## Yb2O2Te in P-3m1, at 3 GPa
DFT-PBEsol results
V/N: 17.0 Å³ per atom

## Cr3Ta2C2N3 in P3m1, -0.75% biaxial strain in the (0001) plane
DFT-PBEsol results
V/N: 9.1 Å³ per atom

## TiPbO3 in Amm2
DFT-PBEsol results
V/N: 12.3 Å³ per atom
experiment: TiPbO3 (P4mm): volume 12.66 Å³/atom (90 K, diffraction)

## C4H2N4S4 in C2/c, at 4.5 GPa
r2SCAN+D3(BJ)-ATM results
V/N: 11.9 Å³ per atom
experiment: C4H2N4S4 (C2/c) at ambient pressure: volume 15.05 Å³/atom (291 K, diffraction)

## CsBr3 in R-3m
PET-OMat-S (machine-learned potential) results
V/N: 61.0 Å³ per atom

## Bi2Te3-type In2Te3
r2SCAN+D3(BJ) results
V/N: 30.8 Å³ per atom
experiment: In2Te3 (F-43m): volume 35.18 Å³/atom (diffraction)

## Ni2Mn3CoFe2 in R3m
DFT-PBEsol results
remark: doubtful
V/N: 10.3 Å³ per atom

## Sn2CdHg2S5 in R3m
DFT-PBEsol results
V/N: 21.5 Å³ per atom

## Cu16Rh4TiTa3 in P-43m, at 8 GPa
DFT-r2SCAN results
V/N: 12.1 Å³ per atom

## Re2Ti2S7Te in Pm
DFT (LDA) results
V/N: 17.8 Å³ per atom

## BiAg2AsSe4 in Imma, at 2 GPa
SevenNet-l3i5 (machine-learned potential) results
V/N: 23.0 Å³ per atom

## stannite Cu2HgGeS4 in I-42m, +1% biaxial strain in the (100) plane
DFT-r2SCAN results
V/N: 20.0 Å³ per atom
experiment: unstrained Cu2HgGeS4 (I-42m): volume 19.84 Å³/atom (diffraction)

## Co3Sc6AsP2 in C2
PET-MAD-S 1.6 (machine-learned potential) results
V/N: 16.7 Å³ per atom

## Ni4CoY2Si3 in P-4m2, at 2 GPa
DFT-r2SCAN results
V/N: 14.5 Å³ per atom

## Ti5MoFe6 in Immm, +3.6% uniaxial strain along [100]
DFT-PBEsol results
V/N: 12.6 Å³ per atom

## Cu2AuNi3Sb2 in Amm2
DFT-PBEsol results
V/N: 14.2 Å³ per atom

## Ir3Si in I4/mcm, -2% biaxial strain in the (110) plane
DFT-PBEsol results
V/N: 13.3 Å³ per atom

## Cu2EuBaSe2F2 in P4mm
DFT-PBEsol results
V/N: 18.2 Å³ per atom

## Ge2C3 in Imm2
GFN1-xTB (tight binding) results
V/N: 11.5 Å³ per atom

## GaAlN2 in P3m1, P3m1 order with 38% unlike pairs
DFT-r2SCAN results
V/N: 10.9 Å³ per atom

## CuMgF6 in C2/m
SevenNet-0 (machine-learned potential) results
remark: doubtful: it relaxed to a cell whose proportions differ from the given one's by over 8%
V/N: 14.2 Å³ per atom

## Hf3Si3N8 in R3, +1.5% biaxial strain in the (0001) plane
PET-OMAD-S (machine-learned potential) results
V/N: 11.8 Å³ per atom

## Pt3Co4Nb2 in P-3m1
DFT (LDA) results
remark: doubtful
V/N: 13.0 Å³ per atom

## OsCoBa2O6 in P4/mmm, P4/mmm order with 67% unlike pairs
DFT-PBEsol results
V/N: 12.5 Å³ per atom